* cubic RbZnF3, +1% (111) biaxial strain: SevenNet-l3i5 (machine-learned potential) volume 14.8 Å³/atom; vs lab value: unstrained RbZnF3 (P63/mmc): volume = 14.50 Å³/atom (diffraction)
* elpasolite Cs2AgBiBr6: optB88-vdW shear modulus (Hill average) 9.72 GPa, Young's modulus (Hill average) 25.81 GPa, elastic constant C11 45.44 GPa, elastic constant C12 14.86 GPa, elastic constant C44 7.11 GPa; vs lab value: Young's modulus = 22.6 GPa, C11 = 40.2 GPa (single crystal, 293 K, Brillouin light scattering), C12 = 19.4 GPa (single crystal, 293 K, Brillouin light scattering), C44 = 10.1 GPa (single crystal, 293 K, Brillouin light scattering)
* SnCd4SeTe4 [R3m]: DFT (PBEsol) density of states within about 0.2 eV of the Fermi level 0.174 states/eV per atom
* ordered ZnS0.6Se0.4 [R3m]: DFT (LDA) hole mass (harmonic mean over directions) 0.343 m_e
* ordered HgS0.5Se0.25Te0.25 [P3m1], P3m1-ordered, unlike-pair fraction 10%: r2SCAN+D3(BJ) (remark: doubtful: it includes the strain energy of another functional's geometry) energy of formation -0.23 eV/atom
* Al2O3 [R3m]: DFT (r2SCAN) (remark: without LO-TO splitting) top optical phonon 864 cm-1; vs lab value: Al2O3 (corundum, R-3c): highest zone-centre phonon = 751 cm⁻¹ (ceramic, Raman backscattering)
* SnSeTe, freestanding sheet, lattice parameters set to MoSeTe values: hybrid DFT (HSE06) (remark: doubtful: this k-mesh is coarse for a metal) work function 5.64 eV
* B20 NiSi [P2_13], ε_[110] = +3%, uniaxial: AM05 calculated band gap 0.00 eV; vs lab value: unstrained NiSi (Pnma): band gap = 0 eV (a metal, no gap)
* Al2NP [P-4m2], Pm-ordered, unlike-pair fraction 67%: PET-OMat-S (machine-learned potential) energy relative to the R3m order -65.71 meV/atom
* PbSiCSn [Cm], at p = 0.5 GPa: DFT (PBEsol) calculated band gap 0.00 eV
* HfW2MoSi4 [Pmmm], at p = 10 GPa: PW91 density of states within about 0.2 eV of the Fermi level 0.527 states/eV per atom
* Pu2C3-type Y2C3, ε_[111] = -0.5%, uniaxial: DFT (PBEsol) volume 13.5 Å³/atom
* Li2NiAlO4 [C2/m]: DFT (PBEsol) lattice constant a 9.616 Å, lattice constant b 2.840 Å, lattice constant c 4.851 Å, density 4.167 g/cm³, mean distance to the nearest neighbour 1.937 Å, β of the conventional cell 100.3 °
* TlO4Cl [F-43m], +3% (001) biaxial strain: hybrid DFT (HSE06) calculated smallest direct gap 6.242 eV
* δ-Ni2Si, ε_[100] = +2%, uniaxial: DFT (r2SCAN) density of states within about 0.4 eV of the Fermi level 0.385 states/eV per atom
* C3Si [P-4m2]: RPBE lowest optical phonon at the zone centre (negative if imaginary) 473.2 cm⁻¹, mean electronic relative permittivity 7.194